DFT results

HSE06 gives the (001) BaH4O2Br2 surface (C2/c) (film thickness 7.6 Å) a calculated direct band gap of 5.593 eV.

r2SCAN predicts that a neutral Ti-site vacancy in CuIr2Ti (P4/mmm) (32-atom supercell) has a near-Fermi-level density of states (DOS, window half-width ≈ 0.4 eV) of 0.819 states/eV per atom.

PBEsol predicts that ordered YNi4Si0.5Ge0.5 (Immm) has a formation energy from the elements of -0.59 eV/atom.

WC gives the (100) Ag2GeS3 surface (Imm2) (film thickness 7.6 Å) a conduction band minimum below the vacuum level of 4.30 eV.

HSE06 predicts that NaSeAsS (Cc) has a unit cell dimension a of 13.17 Å, a cell length b of 5.816 Å and a length of lattice vector c of 5.766 Å.

r2SCAN+D3(BJ) predicts that Ti2Al2BaO8 (P-3) (remark: doubtful) has a direction-averaged hole mass mh (harmonic mean) of 3.780 m₀.

r2SCAN+SOC predicts that a neutral Rh-site vacancy (site 3 of 3) in Rh8Sr3B6 (Fmmm) (34-atom cell, μi = μi(pure element)) (remark: doubtful: it includes the strain energy of another functional's geometry) has a defect formation enthalpy ΔHf of 2.81 eV.

PET-OMAD-S (machine-learned potential) predicts that In8N2As4BiSb (Cm) has a V/N of 26.4 Å3/atom.

r2SCAN predicts that Be substituting for Mg in post-perovskite MgGeO3 (Cmcm) (1 in 6) has a unit cell dimension a of 2.794 Å, a cell length b of 9.371 Å, a length of lattice vector c of 7.018 Å, an average bond length at the dopant site (8 nearest neighbors) of 2.200 Å and a ΔV/V (per-atom volumes) of 0.994 %.

HSE06 predicts that the (10-10) surface of Hf3RhCo2Al3 (P-62m) (5.9 Å film) has a calculated band gap Eg of 0.00 eV.

HSE06 predicts that Sc substituting for Hf in Hf2Zr3TiN6 (C2/m) (1 in 6) has a near-Fermi-level density of states (DOS, window half-width ≈ 0.4 eV) of 0.301 states/eV per atom.

In the lab, Ni3P (I-4) shows a formation enthalpy of -192 kJ/mol, or -0.497 eV per atom (give or take 0.021, interpolated from the trend with composition, by direct drop calorimetry). OFR2 gives Ni3P (Cmcm) (remark: doubtful: it includes the strain energy of another functional's geometry) a formation energy from the elements of -0.42 eV/atom.

r2SCAN predicts that the (11-20) surface of InSbSnS (R3m) (7.1 Å film) has an ionization energy of 4.77 eV.

r2SCAN predicts that the (010) surface of CuTiGe (Pnma) (5.7 Å film) has an E_vac − EF of 4.45 eV.

PBEsol+D3(BJ) predicts that InAs (indium monoarsenide) has a calculated energy gap between occupied and unoccupied states of 0.000 eV.

PBEsol predicts that the (110) surface of BaNiSn (P213) (9.7 Å film) has a surface energy of 0.78 J m-2.

MACE-MPA-0 (machine-learned potential) predicts that Mo2YLaO8 (I-4m2) has a polycrystalline shear modulus in the Voigt-Reuss-Hill approximation of 25.01 GPa, a Young's modulus (Voigt–Reuss–Hill average) of 69.67 GPa, a highest Γ-point phonon frequency of the simulation cell of 787.8 cm-1, a Poisson's ratio (Voigt–Reuss–Hill average) of 0.393, a polycrystalline longitudinal elastic wave velocity vl of 5.457 km/s and an isotropic aggregate VS of 2.292 km/s.

r2SCAN predicts that a substitutional S impurity at the F site (site 2 of 3) in CrK2OF5 (Cmcm) (5% S doping) has a calculated largest energy gap near the Fermi level of 0.506 eV and a calculated energy gap between occupied and unoccupied states of 0.506 eV.

PET-OMat-S (machine-learned potential) predicts that TlSrO2Br (P21/m) has a V/N of 25.7 Å3/atom.

r2SCAN predicts that a substitutional In impurity at the Zn site in Zn2RuSc2 (I4/mmm) (site fraction 1/10) has an energy of substitution of 0.22 eV.

HSE06 predicts that In4Au5Co (Cm) has a near-Fermi-level density of states (DOS, window half-width ≈ 0.2 eV) of 0.332 states/eV per atom.

DD-RSH-CAM gives RbGeH3 (P21/m) a calculated band gap Eg of 4.34 eV.

PBEsol predicts that the (100) surface of U2Co2Sn (P4/mbm) (10.8 Å film) has an E_vac − EF of 3.30 eV.

PBEsol gives Bi3Ir4AsS4 (R3) (remark: doubtful) a low-frequency dielectric constant of 28.2.